Computed values

According to DFT-LDA, MgLaInSiO₆ (I-4) has a theoretical band gap of 1.89 eV.
At the HSE level, the (11-20) surface of PdNi₃In₆ (P3m1) (6.6 Å slab) shows a theoretical band gap of 0.00 eV.
At the HSE level, the (110) surface of TaNbWRu (F-43m) (9.0 Å slab) shows a theoretical band gap of 0.00 eV.
At the HSE level, RhAu₃Cu₄ (C2/m) shows a theoretical band gap of 0.00 eV.
According to r²SCAN, the (100) surface of CsGaH₄ (Pnma) (4.9 Å slab) (remark: doubtful: the cells may differ in a second way, such as a distortion that only some of them made, so their differences needn't come from the stated change) has a theoretical band gap of 5.63 eV.
At the GAM level, Cs₂PoI₆ (Fm-3m) shows a theoretical band gap of 1.50 eV.
According to r²SCAN, a slab model of the (100) surface of Au₈Ag₃ (film thickness ~13 Å, {510}-oriented with respect to the parent cubic axes, Pt in place of the outermost Au) has a theoretical band gap of 0.00 eV.
At the HSE level, the (10-10) surface of iridium trifluoride (IrF₃) (R-3c) (4.3 Å slab) shows a theoretical band gap of 0.00 eV.
According to HSE, a slab model of the (100) surface of FePtNi (slab thickness of about 8 Å, surface indexed in the ordered cell) has a theoretical band gap of 0.00 eV.
At the SOGGA level, the (311) surface of L12 Pt₃Ag (Pm-3m) (7.1 Å slab) shows a theoretical band gap of 0.00 eV.
According to HSE, the (100) surface of MnFe₂Ga (Immm) (8.8 Å slab) has a theoretical band gap of 0.00 eV.
At the HSE level, the (101) surface of Y5Au4Al (P4/mmm) (7.0 Å film) shows a theoretical band gap of 0.00 eV.
At the GGA-PBEsol level, a slab model of the (110) surface of YPdNiIn (approximately 9 Å thick, with Sn on the outermost In sites) shows a theoretical band gap of 0.00 eV.
At the HISS level, the (11-20) surface of La₂PtPd (R-3m) (4.2 Å slab) shows a theoretical band gap of 0.00 eV.
At the OFR2 level, Mg3YLu3Co2 (Pm) shows a theoretical band gap of 0.00 eV.
At the r²SCAN level, Ta₄Mo₅ (I4/mmm) shows a theoretical band gap of 0.00 eV.
According to GAM, ReO3-type uranyl oxide has a theoretical band gap of 1.31 eV. When it is measured, the band gap is 2.17 eV (experimental value quoted from Idriss).
According to HSE, the (0001) surface of Pt₃Pd (P6₃/mmc) (7.0 Å slab) has a theoretical band gap of 0.00 eV.
At the N12 level, the (100) surface of Rb₂AsOF₅ (I4mm) (11.8 Å slab) shows a theoretical band gap of 3.50 eV.
At the GGA-PBEsol level, a slab model of the (101) surface of ScZrSe (slab thickness of about 10 Å, surface indexed in the ordered cell) shows a theoretical band gap of 0.00 eV.
According to MS-B86bl, rock salt yttrium mononitride (Fm-3m) has a theoretical band gap of 0.43 eV. As measured, it has a band gap of 1.5 eV.
At the optB88-vdW level, PtSbSe (Pmn2₁) shows a theoretical band gap of 0.00 eV.
According to HSE, the (010) surface of eta-AuSn₄ (Ccce) (11.8 Å slab) has a theoretical band gap of 0.00 eV.
At the rev-vdW-DF2 level, hafnium ditelluride (HfTe₂) (C2/m) shows a theoretical band gap of 0.00 eV.